When Br-site S (S$_\text{Br}$) in InSnVBr$_{6}$ (#149) (1 in every 18 substituted) is calculated with HSE06, the calculated electronic gap between occupied and empty levels is 1.081 eV, the M$_{tot}$ per cell is 5 Bohr magnetons and the highest spin magnetic moment among all atomic sites is 1.917 Bohr magnetons. When N-site Cl (ClN) in rock-salt hafnium mononitride (1 in every 27 substituted) is calculated with r2SCAN, the near-Fermi-level density of states (DOS, window half-width ≈ 0.4 eV) is 0.313 states/eV per atom. Experimentally, undoped Bi2O3 (β) has a band gap of 2.75 eV (powder, particles about 150 nm). When Bi-site Pd (PdBi) (5-fold site) in HP-bismuth(III) oxide (with 6.25% palladium) is calculated with DD-RSH-CAM, the calculated largest eigenvalue gap in the neighborhood of the Fermi level is 2.625 eV, the calculated electronic gap between occupied and empty levels is 2.625 eV, the M$_{tot}$ per cell is 1 Bohr magnetons and the highest spin magnetic moment among all atomic sites is 0.581 Bohr magnetons. Experiment gives undoped HfS2 (P-3m1) a band gap of 1.9 eV. We ran DSH on Ba substituting for Hf in 1T-HfS2 (P-3m1) (1 in 9) and found that its calculated largest eigenvalue gap in the neighborhood of the Fermi level is 1.335 eV, its calculated electronic gap between occupied and empty levels is 0.857 eV, its M$_{tot}$ per cell is 1.999 Bohr magnetons and its highest spin magnetic moment among all atomic sites is 0.260 Bohr magnetons. When the (110) surface of CuAu5Sn4 (I4) (11.8 Å film) is calculated with HSE06, the near-Fermi-level density of states (DOS, window half-width ≈ 0.2 eV) is 0.285 states/eV per atom. We ran r²SCAN+rVV10 on a neutral K vacancy in K2Li2PbO4 (C2/m) (27-atom cell) and found that its calculated largest eigenvalue gap in the neighborhood of the Fermi level is 1.958 eV and its calculated electronic gap between occupied and empty levels is 0.114 eV. We ran SG4 on SnGe$_{3}$ (#63) and found that its near-Fermi-level density of states (DOS, window half-width ≈ 0.4 eV) is 0.073 states/eV per atom. We ran r2SCAN on Se substituting for Br (site 1 of 2) in Sc4BBr3Cl2 (P-1) (1 in 9) and found that its near-Fermi-level density of states (DOS, window half-width ≈ 0.4 eV) is 0.370 states/eV per atom. When undoped MoO3 (orthorhombic alpha-MoO3, Pnma) is measured, the band gap is 3.2 eV. When Mo-site Li (LiMo) in molybdite (molybdenum(VI) oxide) (with 12.5% lithium) is calculated with HSE06 (remark: doubtful), the calculated largest eigenvalue gap in the neighborhood of the Fermi level is 1.213 eV. We ran HSE06 on the (101) surface of La2PdGa10 (I4/mmm) (8.6 Å film) and found that its workfunction is 4.11 eV. When a neutral C vacancy in Hf3SiC (Cmcm) (30-atom cell, from the pure elements) is calculated with PBEsol, the energy of formation is 2.49 eV. We ran HSE06 on the neutral Sc vacancy (VSc) in ScNiAlO$_{4}$ (#74) (calculated in a cell of 28 atoms) (remark: not the ground state) and found that its calculated largest eigenvalue gap in the neighborhood of the Fermi level is 1.670 eV, its calculated electronic gap between occupied and empty levels is 0.000 eV, its M$_{tot}$ per cell is 5 Bohr magnetons and its highest spin magnetic moment among all atomic sites is 1.332 Bohr magnetons.